Calculated properties

## Gd2Au2Pb in P4/mbm
PBE+U results
magnetic moment: 2.91 Bohr magnetons per atom

## TiMoN in I-4m2, +1.6% (001) biaxial strain, out-of-plane dimension fixed
LAK results
DOS near EF (about ±0.2 eV): 0.508 states/eV per atom

## A15 Nb3Al in Pm-3n
PET-OMAD-S (machine-learned potential) results
incompressibility: 139 GPa
observed: bulk modulus 177 GPa (powder)

## Ba2CaTi3O9 in Cmmm
PBEsol results
lowest zone-centre optic mode frequency (negative when imaginary): -155.5 cm-1

## TiVP2 in Imm2, +2.4% (010) biaxial strain, out-of-plane dimension fixed
PBE results
mean nearest-neighbor separation: 2.468 Å
minimum distance from P to its nearest neighbors: 2.426 Å
first-shell P bond distance (max.): 2.535 Å

## ZrTiSi2 in P2/m
PBEsol results
DOS near EF (about ±0.2 eV): 0.494 states/eV per atom
average electron speed at the Fermi level: 4.115 10⁵ m/s
direction-averaged ωp: 4.577 eV
orientationally averaged ρλ figure of merit: 13.06 10⁻¹⁶ Ω m²

## GeSi3C6 in Cm, -1.2% biaxial strain parallel to (010)
r2SCAN+D3(BJ) results
DOS near EF (about ±0.2 eV): 0.062 states/eV per atom

## ZrTi3O8 in P-4m2, -3.6% (110) biaxial strain, out-of-plane dimension fixed
GLLB-SC results
remark: doubtful
hole effective mass (harmonic mean over directions): 2.054 m_0